Calculations on Ti3Te (#221) with r²SCAN yield a mean atomic volume of 17.7 Å³/atom.
With r²SCAN, we obtain for TaSc6O12 (#148) a mean atomic volume of 11.4 Å³/atom.
Calculations on Al23Ni6Gd4 (#12) with r²SCAN yield a mean atomic volume of 16.3 Å³/atom.
With r²SCAN, we obtain for PuCu2Ag3O6 (#12) a mean atomic volume of 13.7 Å³/atom.
Calculations on Cd2BaSbP (#156) with r2SCAN+rVV10 yield a mean atomic volume of 28.7 Å³/atom.
With r²SCAN, we obtain for Ba2Sn(OH)8 (P21/c) a mean atomic volume of 11.0 Å³/atom.
With r2SCAN+U, we obtain for CrBaO3 (#20) a mean atomic volume of 12.8 Å³/atom.
Calculations on PtPd6Fe3 (#11) with r²SCAN yield a mean atomic volume of 14.4 Å³/atom.
With r²SCAN, we obtain for MnCsO4 (#62) a mean atomic volume of 19.1 Å³/atom. Experiment gives it a volume of 19.32 Å³/atom (diffraction).
With r2SCAN+rVV10, we obtain for AgTlRbCl6 (#5) a mean atomic volume of 30.7 Å³/atom.
Calculations on ordered Hf0.75Zr0.25Al2 (#156) with r²SCAN yield a mean atomic volume of 17.2 Å³/atom.
Calculations on C14H20O2S (#1) with r2SCAN+rVV10 yield a mean atomic volume of 8.9 Å³/atom. When it is measured, the volume is 9.97 Å³/atom (296 K, diffraction).